Computed values

compound & space group & system & method & remark & average volume per atom [Å^3/atom] & measured \\
\hline
AsGa3N2 & I-4m2 & -1.5% biaxial strain in the (100) plane & PBE & - & 14.8 & - \\
fluorite-type nickel disilicide & - & at 16 GPa & PBE & - & 12.3 & NiSi2 (Fm-3m) at ambient pressure: volume 13.17 Å³/atom (diffraction) \\
ordered Sn0.0625Si0.4375Ge0.5 & P-4m2 & - & PBE & - & 22.9 & - \\
GeN8Si2Sn3 & Pm & at 6 GPa & r2SCAN & doubtful: the cell may not be fully relaxed & 12.9 & - \\
Bi2Se4Sn & I-4m2 & - & r2SCAN & - & 29.3 & - \\
CaO6SrTi2 & P4/mmm & - & LDA & - & 11.3 & - \\
nickelous oxide & R-3m & - & PBEsol+U & - & 9.1 & NiO (Fm-3m): volume 9.12 Å³/atom (diffraction) \\
Hf2TiS3Se3 & P3m1 & +2.4% biaxial strain in the (0001) plane & PET-OMAD-S+D3(BJ) (machine-learned potential) & - & 20.9 & - \\
Al2LaO6Y & P4/mmm & - & SevenNet-l3i5+D3(BJ) (machine-learned potential) & - & 10.5 & - \\
ZrTi3Si3Ge & Pm & -1.5% biaxial strain in the (001) plane & PBE & - & 15.7 & - \\
Pb2Se3Sn & Cmmm & - & PET-OMAD-S (machine-learned potential) & - & 27.8 & - \\
AlGa2In2N5 & C2221 & -1% uniaxial strain along [010] & CHGNet 0.3.0+D3(BJ) (machine-learned potential) & - & 12.8 & - \\
CrF6Nb & I4/mmm & +1.5% biaxial strain in the (001) plane & PBE+U & - & 18.4 & unstrained CrF6Nb (I4/mmm): volume 16.22 Å³/atom (293 K, diffraction) \\
C11b moly disilicide & - & - & PBE & - & 13.6 & volume 13.42 Å³/atom (diffraction) \\
rock-salt stannous telluride & Fm-3m & - & PBEsol & - & 31.1 & volume 31.45 Å³/atom (diffraction) \\
AlCPr3 & Pm-3m & - & PBE+U & - & 26.7 & - \\
Ni3O4 & Fd-3m & +3% biaxial strain in the (001) plane & LDA & - & 9.0 & - \\
ordered GaP0.5As0.5 & Cm & - & PBE & - & 22.2 & - \\
Ca2F6Sr & I4/mmm & -2% biaxial strain in the (001) plane & r2SCAN+D3(BJ) & - & 13.8 & - \\
GeSiO4 & C2221 & - & MACE-MPA-0 (machine-learned potential) & - & 15.7 & - \\
AgTi2 & I4/mmm & -1% biaxial strain in the (001) plane & r2SCAN & - & 17.0 & - \\
Hf3N5TiZr & Imm2 & - & PBE & - & 11.4 & - \\
Pt3Se4Te2 & C2/m & - & PBE & - & 23.4 & - \\
NSc3Y & Pm-3m & - & LDA & - & 18.6 & - \\